{"formula": "AlN6Sc2Y3", "sg": "P3m1, no. 156", "xc": "PET-OMat-S (machine-learned potential)", "volume [Å³ per atom]": 13}
{"formula": "ordered AsTeCl0.5I0.5", "sg": "P3m1, no. 156", "xc": "PBE+D3(BJ)", "lowest optical phonon at the zone centre (negative if imaginary) [cm⁻¹]": 24.92}
{"formula": "magnesium metaniobate", "sg": "P4_2/mnm, no. 136", "xc": "RPBE", "remark": "doubtful: it includes the strain energy of another functional's geometry", "formation energy [eV per atom]": -2.6, "experimental value": "MgNb2O6 (Pbcn): formation enthalpy = -2576 kJ/mol, or -2.966 eV/atom (powder, DSC heat of reaction of MgO with Nb2O5)"}
{"formula": "CsCl-type RuTi", "xc": "r2SCAN+rVV10", "density of states within about 0.2 eV of the Fermi level [states/eV per atom]": 0.221, "mean Fermi velocity [10⁵ m/s]": 7.532}